Calculated properties

1. SrLiBi (P-6m2, No. 187): DFT-r2SCAN cell volume per atom 30.4 A^3/atom
2. RuPt3 (I4/mmm): optPBE-vdW cell volume per atom 15.3 A^3/atom
3. Mg2EuAs2 (P-3m1), -1.5% biaxial strain in the (0001) plane: CHGNet 0.3.0 (machine-learned potential) cell volume per atom 24.4 A^3/atom
4. ZrPtSn (F-43m), +3% uniaxial strain along [001]: BEEF-vdW cell volume per atom 22.4 A^3/atom
5. W2TaMo3 (P4mm, No. 99): HSEsol cell volume per atom 15.6 A^3/atom
6. PbSiO4 (Cmmm, No. 65): DFT (LDA) cell volume per atom 10.5 A^3/atom
7. IrRhIn2 (Pmmm, No. 47): DFT-r2SCAN cell volume per atom 16.6 A^3/atom
8. HfTiPd2W2 (Imm2, No. 44), +2.25% strain applied along the [010] axis: HSE12s cell volume per atom 17.1 A^3/atom
9. indium monotelluride (R3m, No. 160): rVV10 cell volume per atom 37.1 A^3/atom; vs experiment: InTe (Fm-3m): volume = 29.22 Å³/atom (diffraction)
10. cesium tungstate (I-42m, No. 121): DFT-HSE06 cell volume per atom 33.4 A^3/atom
11. V5Ge (Cmmm, No. 65): DFT-r2SCAN cell volume per atom 13.3 A^3/atom
12. Ge3Si (Pmma, No. 51), (010) biaxial strain, ε = -3%: PET-MAD-S 1.6 (machine-learned potential) cell volume per atom 21.2 A^3/atom
13. Ag2AlGaSSe3 (P1, No. 1): DFT-r2SCAN cell volume per atom 23.8 A^3/atom
14. 2H-AuAlO2: DFT (LDA) cell volume per atom 10.8 A^3/atom
15. lanthanum orthoantimonate (Cmmm, No. 65): DFT-PBEsol cell volume per atom 14.8 A^3/atom
16. AgGeSeS2 (C2/m, No. 12), (001) biaxial strain, ε = +3%: HSE06+D3(BJ) cell volume per atom 22.6 A^3/atom
17. BiGaTeO6 (P312, No. 149): PET-OMat-S (machine-learned potential) cell volume per atom 13.3 A^3/atom
18. InAlBAs3 (Pmn21): optPBE-vdW cell volume per atom 22.0 A^3/atom
19. Be4SeO3 (P-43m): rSCAN cell volume per atom 9.1 A^3/atom
20. IrAl5 (Pmmm): PET-OMAD-S (machine-learned potential) cell volume per atom 14.9 A^3/atom
21. ScAgTe2 (P-4m2): HSE06+D3 cell volume per atom 31.7 A^3/atom
22. ScBiS3 (P2_1/m, No. 11): r²SCAN+rVV10+SOC cell volume per atom 25.4 A^3/atom
23. V6Mo3Al2Zn (Immm): MACE-MPA-0 (machine-learned potential) cell volume per atom 14.1 A^3/atom
24. RbY2TlSe4 (P-6m2, No. 187): SCAN+rVV10 cell volume per atom 29.4 A^3/atom
25. Cs2H2FBr3 (Fmm2, No. 42): PET-MAD-S 1.6+D3(BJ) (machine-learned potential) cell volume per atom 31.2 A^3/atom
26. AsVO4 (I4_1/amd, No. 141): DFT-r2SCAN cell volume per atom 11.9 A^3/atom
27. Sr4N2HCl (R-3m, No. 166): optPBE-vdW cell volume per atom 21.7 A^3/atom
28. CaAuO2 (C2/m, No. 12): vdW-DF3-opt1 cell volume per atom 13.8 A^3/atom
29. SrIrSn (P4/nmm, No. 129): r²SCAN+SOC cell volume per atom 25.6 A^3/atom
30. Ga4AlPAs4 (R3m, No. 160), (0001) biaxial strain, ε = -2.25%: GFN1-xTB (tight binding) cell volume per atom 22.5 A^3/atom
31. Mg3CdTe4 (P-43m), at 1 GPa: PET-OMat-S (machine-learned potential) cell volume per atom 34.0 A^3/atom
32. Ta3Rh5 (Amm2, No. 38): PET-MAD-S 1.6 (machine-learned potential) cell volume per atom 15.1 A^3/atom